DFT results

IrAgCu2 [P2/m] by GGA-PBE → mean distance d_avg of the 12 nearest atoms from the Ir site 2.718 angstrom
MgS [P3m1], +2% biaxial strain in the (0001) plane, other dimensions held by GGA-PBE (remark: without LO-TO splitting) → highest-frequency Γ mode without LO–TO splitting 393 cm-1 [lab value: unstrained MgS (Fm-3m): highest zone-centre phonon = 240 cm⁻¹ (infrared spectroscopy)]